Simulation summary

Ge5C3 in Cm, no. 8, (010) face, 8.4 Å thick layer | rev-vdW-DF2 | average DOS within approximately ±0.2 eV of the Fermi level 0.173 states/eV per atom
4H-Ag in P63/mmc, (0001) surface, 12.1 Å film | GGA-PBE | average DOS within approximately ±0.2 eV of the Fermi level 0.288 states/eV per atom
KSn2AsBr2 in P-6m2, no. 187, (11-20) face, 6.3 Å thick layer | GGA-PBEsol | average nearest-neighbor distance 2.927 angstrom | film thickness (nucleus to nucleus) 4.725 angstrom | shortest interatomic distance 2.682 angstrom
beta-HfNCl, 2D sheet, thickness 1 layer | PBE+D3(BJ) | VBM depth below vacuum 6.7 eV
ordered Mg0.75Zn0.25SiN2 in P1, no. 1 | MACE-MPA-0 (machine-learned potential) | formation energy per atom -1.1 eV per atom
alpha-Ga2O3 in R-3c, (0001) surface, 6.7 Å film | GGA-PBE (remark: doubtful: it includes the strain energy of another functional's geometry) | specific surface energy 1.0 J/m2
TiCoSi in Pnma, no. 62, (001) face, 13.8 Å thick layer | GGA-PBE | specific surface energy 2.7 J/m2
Y2Lu2O3S3 in Pm, no. 6 | GGA-PBEsol | electron band mass 0.77 m0
Cs2TiPS in P2/m, no. 10, Ge-on-P substitution (Ge_P), 1/5 substitution | GGA-PBE | substitutional energy 0.8 eV
FeI2 in P-3m1, sheet, 1 layer | rVV10 | work function Φ 5.2 eV
HfTi2GeO8 in Pmmm, no. 47 | GGA-PBEsol | theoretical maximum bandgap in the neighbourhood of the Fermi energy 1.281 eV | theoretical ε(lowest unoccupied) − ε(highest occupied) 1.281 eV
ordered Ba0.5Sr0.5HfO3 in I-42m, no. 121, (100) face, 8.7 Å thick layer | SevenNet-0 (machine-learned potential) | specific surface energy 1.2 J/m2
ordered Cd0.5Zn0.5O in P-4m2, no. 115, neutral vacant O site (Va_O), 32-atom supercell, -2.4% in-plane biaxial strain, (001)-oriented in the ordered crystal's frame, pure-element reservoirs | GGA-PBEsol | energy of formation 2.7 eV
CdCuS2 in P3m1, no. 156 | GGA-PBE | theoretical band-gap energy 0.0 eV
Rb2SeBr6 in I4/mmm | PET-OMat-S (machine-learned potential) | volume 36 Å³/atom
HfO2 in P42/nmc, (100) surface, 3.6 Å film | GGA-PBE | average nearest-neighbor distance 1.989 angstrom | film thickness (nucleus to nucleus) 1.883 angstrom | shortest interatomic distance 1.989 angstrom
LuRu2Si2 in I4/mmm, no. 139, (100) face, 4.2 Å thick layer | r²SCAN | specific surface energy 2.4 J/m2
zinc-blende BP in F-43m, (110) surface, 14.4 Å film | GGA-PBEsol | EA 5.2 eV
MgZn2SeTe2 in Cm, no. 8, Cl-on-Se substitution (Cl_Se) (next to 1 Mg and 3 Zn), 25% Cl-doped | r²SCAN (remark: doubtful: the cells may differ in a second way, such as a distortion that only some of them made, so their differences needn't come from the stated change) | average of the 4 shortest interatomic distances from the doping site 3.165 angstrom | ΔV_atom/V_atom 3.515 %
Zr3CN in R3c, S substituting for C, 12.5% S | GGA-PBE | unit-cell edge length a 5.740 angstrom | lattice constant c 16.02 angstrom | average of the 6 shortest interatomic distances from the doping site 2.481 angstrom | ΔV_atom/V_atom 1.762 %
InAl2Sb3 in P3m1, no. 156, neutral Cu interstitial (Cu_i), 24-atom simulation cell, with respect to the elemental phases | GGA-PBE | energy of formation 1.4 eV
Ni3Fe, (111) slab, ca. 8 Å thick, outermost nickel exchanged for platinum | optB88-vdW | work function Φ 5.6 eV
CoAs2 in P21/c | GGA-PBEsol | volume 15 Å³/atom [experiment: volume 15.42 Å³/atom (diffraction)]
HfNb3Ti2C6 in C2/m, no. 12 | GGA-PBEsol | average DOS within approximately ±0.4 eV of the Fermi level 0.307 states/eV per atom
KFe2As2 in I4/mmm, no. 139, (101) face, 7.2 Å thick layer | PW91 | magnetization M 0.6 μ_B/atom
AgCd2CCl in Pm, no. 6, neutral vacant Cd site (Va_Cd), calculated in a cell of 30 atoms | HSE06@PBE (remark: doubtful) | theoretical maximum bandgap in the neighbourhood of the Fermi energy 0.873 eV
Ge5Si7 in Cm, no. 8 | GGA-PBEsol | modulus of rigidity (Hill average) 56.76 GPa | polycrystalline Young's modulus (Hill) 138.9 GPa | ν (Hill average) 0.223 | estimated Vickers hardness (empirical correlation) 8.571 GPa
Sc2O3 in R-3c, no. 167 | r2SCAN+rVV10 | formation energy per atom -3.9 eV per atom [experiment: Sc2O3 (cubic, Ia-3): formation enthalpy -1909 kJ/mol]
trigonal BaSi2, (11-20) face, 10.1 Å thick layer | r²SCAN | work function Φ 3.1 eV
NbWSe4 in P-3m1, no. 164, Bi-on-Nb substitution (Bi_Nb), 16.7% Bi-doped | rev-vdW-DF2 | average DOS within approximately ±0.4 eV of the Fermi level 0.363 states/eV per atom
TlSe-type TlInTe2, (101) face, 5.4 Å thick layer | PW91 | EA 3.8 eV
KLiTe in P4/nmm, no. 129, Sr-on-K substitution (Sr_K), 1/8 substitution | GGA-PBEsol | unit-cell edge length a 4.767 angstrom | lattice constant c 7.713 angstrom | average of the 9 shortest interatomic distances from the doping site 3.457 angstrom | ΔV_atom/V_atom 0.559 %